compound & symmetry & system & theory & remark & result & observed \\
\hline
SrTiO$_{3}$ (strontium titanium oxide) & P4/mbm & +0.8% (110) biaxial strain & DFT-PBEsol & - & out-of-plane strain ε$_{⊥}$ for the (110) orientation -0.462 % & - \\
WMoS$_{4}$ & P-6m2 & - & DFT (LDA) & - & calculated band gap E$_{g}$ 0.67 eV & WMoS4 (alloy, P63/mmc): band gap = 1.4 eV (photoluminescence at ambient conditions) \\
FePtB$_{2}$ & Amm2 & - & DFT-PBEsol & - & calculated band gap E$_{g}$ 0.00 eV & - \\
NaSnS$_{2}$ & Fd-3m & - & DFT-PBEsol & - & average volume per atom 21.5 Å³/atom & - \\
NbW3S5Se3 & Pm & +2.25% biaxial strain in the (001) plane, other dimensions held & PBE+D3(BJ) & doubtful & electronic DOS in a window of about ±0.4 eV centered on the Fermi energy 0.255 states/eV per atom & - \\
SbVSe$_{4}$ & - & atomically thin sheet & DFT (LDA) & - & electronic DOS in a window of about ±0.2 eV centered on the Fermi energy 0.487 states/eV per atom; highest spin moment of any atom 0.000 Bohr magnetons & - \\
V$_{2}$SeS & P-6m2 & - & PET-MAD-S 1.6 (machine-learned potential) & without LO-TO splitting & highest optical phonon frequency at Γ 348 1/cm & - \\
CaZn$_{2}$P$_{2}$ & P-3m1 & -1% [0001] uniaxial strain & DFT-PBEsol & doubtful & orientationally averaged electronic relative permittivity ε$_{r}$,∞ 11.41; directionally averaged long-wavelength refractive index 3.378 & - \\
GeBi$_{2}$Te$_{4}$ & - & atomically thin sheet, both in-plane lattice constants changed by +3% & DFT-PBEsol & doubtful: the gap is so narrow that the bands may be crossed or inverted & calculated band gap E$_{g}$ 0.03 eV & - \\
InAlPSb & Pmm2 & -2% (001) biaxial strain & revPBE+D3(BJ) & - & average volume per atom 26.1 Å³/atom & - \\
GaAlP2 & R3m & +2.4% biaxial strain in the (0001) plane & DFT-PBEsol & - & average volume per atom 21.0 Å³/atom & - \\
Co$_{2}$Pt$_{3}$PdSi$_{3}$ & Amm2 & +0.75% [100] uniaxial strain & DFT-PBEsol & - & length of lattice vector a 3.508 Å; b 11.03 Å; c lattice constant 6.251 Å; mass density 12.27 g/cm3; average nearest-neighbor distance 2.374 Å; shortest bond length from Pd to its first coordination sphere 2.353 Å & - \\
Al2InGaO6 & R3 & +2% biaxial strain in the (0001) plane & DFT-PBE & - & strain energy 10.65 meV/atom; average in-plane normal stress (+ tensile, − compressive) 8.592 GPa & - \\
MnMoAs2Cl2 & Cm & +2.4% biaxial strain in the (001) plane & rev-vdW-DF2 & - & average volume per atom 19.5 Å³/atom & - \\
InNbO$_{4}$ (indium orthoniobate) & Cmmm & constrained to the BiNbO$_{4}$ lattice & DFT-PBEsol & - & calculated lowest direct band-gap energy E$_{dir}$ 1.582 eV & - \\
Ca$_{2}$CdSnH$_{8}$ & P4mm & - & optB88-vdW & - & ΔH$_{f}$ -0.13 eV atom⁻¹ & - \\
cubic K2SiF6 & Fm-3m & - & DFT-PBEsol & doubtful & directional harmonic mean hole mass ⟨1/m$_{h}$*⟩⁻¹ 5.450 m₀ & - \\
In$_{2}$GeSiO$_{7}$ & Cm & - & DFT (LDA) & - & calculated band gap E$_{g}$ 2.42 eV & - \\
trigonal Se & P3121 & - & optB88-vdW & doubtful: it relaxed to a cell whose proportions differ from the given one's by over 8% & calculated lowest direct band-gap energy E$_{dir}$ 0.635 eV & smallest direct gap = 1.95 eV (at an unstated temperature) \\
rock-salt CsBr & Fm-3m & - & PW91 & - & conduction-band effective mass 0.37 m₀ & - \\
Mg$_{5}$Se$_{4}$Te & I-4m2 & - & DFT (r2SCAN) & - & conduction-band effective mass 0.22 m₀ & - \\
MnSnS$_{2}$ & C2/m & - & DFT-PBE & - & length of lattice vector a 6.668 Å; b 3.843 Å; c lattice constant 6.889 Å; mass density 4.733 g/cm3; average nearest-neighbor distance 2.683 Å; angle β between the conventional lattice vectors a and c 109.1 degrees & - \\
Li$_{2}$Sr$_{2}$CTe & Pmn2$_{1}$ & -0.8% [100] uniaxial strain & DFT-PBEsol & - & distance from Te to its farthest first-shell neighbor 3.351 Å; average strain perpendicular to the loading direction 0.285 % & - \\
AlBN2 & Pmma & at 4.5 GPa & rev-vdW-DF2 & - & calculated band gap E$_{g}$ 2.25 eV & - \\